Simulation summary

At the r2SCAN level, monoclinic Gd₄La₂O₉ (C2/m, No. 12) shows a mean atomic volume of 15.3 Å3/atom.

According to the Bethe-Salpeter equation (on r2SCAN's bands), cubic K₃SbS₃ (P2₁3, No. 198) (gap: HSE06) has a BSE binding energy of the lowest singlet exciton of 1.143 eV, an energy of the first bright exciton relative to the lowest singlet exciton of 56 meV, an energy difference ΔE between the first non-dark singlet state and the lowest singlet state of 56 meV, a total oscillator strength of the first bright excitonic transition of 0.56 per nm³, an oscillator strength of the first bright exciton along its strongest polarization direction of 0.6 per nm³ and an E(S_1) − E(T_1) of 382.0 meV.

In experiments on TiO (C2/m), the formation enthalpy is -542.6 kJ/mol (298 K, Kubaschewski thermochemical tables). According to r2SCAN, α-TiO (C2/m, No. 12) has a formation energy of -2.75 eV/atom.

According to r2SCAN with spin-orbit coupling, orthorhombic ordered In₀.₂₅Ga₀.₇₅Sb₀.₇₅As₀.₂₅ (Pmn2₁, No. 31) has a r2SCAN spin splitting at the valence band maximum of 0.000 meV, a r²SCAN linear spin-splitting constant α_VBM of 0.09 eV Å, a Rashba-like share of the spin pattern at the top of the valence band (r2SCAN meta-GGA) of 98 %, a r²SCAN VB-edge uniaxial spin fraction of 63 % and an overall proportion of VBM spin polarization along one axis from r2SCAN of 51 %.

According to r2SCAN, tetragonal HgCo₂As₂ (I4/mmm, No. 139) has a mean atomic volume of 20.8 Å3/atom.

According to r2SCAN+U, monoclinic MnSi₂P₆O₂₁ (P2₁/c, No. 14) has a formation energy of -2.48 eV/atom.

At the r2SCAN level, the (110) surface of IrCuBe2 (Fm-3m) shows a WF of 5.07 eV.

At the r2SCAN level, the monoclinic Hf₂ThO₆ (101̄) surface (C2/m, No. 12) (against: GaN) shows a semilocal IP of 6.97 eV and an electron affinity χ from a semilocal functional of 1.34 eV.

At the PBEsol level, orthorhombic Zr₅CTe₃ (Pnma, No. 62) shows a calculated E_gap of 0.00 eV.

At the r2SCAN level, the trigonal Zr₃Hf₂N₄ (101̄4) surface (P3̄m1, No. 164) shows a surface energy of 1.80 J/m^2.

At the r2SCAN level, the monoclinic SnPbCa₂Si₂O₁₀ (120) surface (P2₁, No. 4) (remark: may be polar) shows a surface energy of 1.08 J/m^2.

At the r2SCAN level, monoclinic Fe₂Mn₅ (C2/m, No. 12) shows a max. atomic moment of 3.55 Bohr magnetons, a magnetic polarization J of 0.00 T, a modulus of the electron spin polarization P(E_F) of 0.00 % and a ferromagnetic stabilization energy relative to the lowest competing magnetic order of -99.5 meV per magnetic atom.

According to r2SCAN+rVV10, tetragonal GaBeHgCuTe₄ (I4̄, No. 82) has a shear modulus of 26 GPa and an E of 68 GPa.

Measurements on HgTe (F-43m) find a volume of 33.50 Å³/atom (diffraction). According to r2SCAN+rVV10, HgTe (Pmmn) has a mean atomic volume of 33.9 Å3/atom.

At the r2SCAN level, the tetragonal Al₂TeS₂ (110) surface (I4₁md, No. 109) (remark: on (110), with the saddle 0.47 eV below the gas) shows a r2SCAN activation energy for NH₃ dissociation from the gas phase of 0.00 eV.

According to r2SCAN, Mo9Tc11Zn3Si37 (P4mm) (no spin) has a formation energy of -0.46 eV/atom.

According to r2SCAN, Mg2VO3 (I4/mmm) has a formation energy of -2.71 eV/atom.

At the r2SCAN level, rhombohedral AlB₃C₃ (R3̄c, No. 167) shows a net magnetization of 0.00 μB per atom.

At the r2SCAN level, the orthorhombic GaCo₃Ta₃SiAs (310) surface (C222, No. 21) (without spin polarization) (remark: may be polar) shows a surface energy of 2.77 J/m^2.

According to PBEsol, HgIn2SnP4 (P-42m) has a mean atomic volume of 25.2 Å3/atom.

According to HSE06+D3, monoclinic SrBaAsF (P2₁/c, No. 14) has a calculated E_gap of 2.37 eV.

According to r2SCAN, the (10-12) surface of CaAs2O6 (P63/mcm) has an ionisation energy of 7.46 eV.

According to r2SCAN, the (101) surface of ZnSb2O6 (P42/mnm) has a surface energy of 1.43 J/m^2.

At the r2SCAN level, monoclinic Bi₃AsO₆ (P2₁, No. 4) shows an ionisation energy of a hydrogen-like donor of 8.8 meV, a donor Bohr radius of 27.1 Å and a static dielectric constant for point-charge screening of 30.4.